Simulation summary

| Formula | Space group | Functional | Result | experiment |
|---|---|---|---|---|
| K3Ta2AsS11 | Cc | r2SCAN+rVV10 | ΔEf -1.0 eV per atom | - |
| Al4CO4 | Cmc21 | r2SCAN | volume 12 Å³/atom | volume 12.46 Å³/atom (diffraction) |
| LiMgCd2 | I4/mmm | PBE | ΔEf -0.2 eV per atom | - |
| PtInAl | #64 | r2SCAN | density ρ 9.80 g cm⁻³; ΔE vs. competing phases 71 meV atom⁻¹; E_coh per atom 4.62 eV per atom; DOS(EF) 0.36 per eV per atom | - |
| NiSi6 | P-3m1 | r2SCAN | ΔEf 0.0 eV per atom | - |
| PbSiO4 | #141 | r2SCAN | density ρ 7.13 g cm⁻³; ΔE vs. competing phases 131 meV atom⁻¹; E_coh per atom 5.00 eV per atom | - |
| CoIrB2 | #26 | r2SCAN | density ρ 12.70 g cm⁻³; ΔE vs. competing phases 103 meV atom⁻¹; E_coh per atom 6.23 eV per atom; DOS(EF) 0.20 per eV per atom | - |
| La2YTh | #123 | isotropic Eliashberg theory in PBEsol | isotropic Eliashberg Tc 7.2 K | - |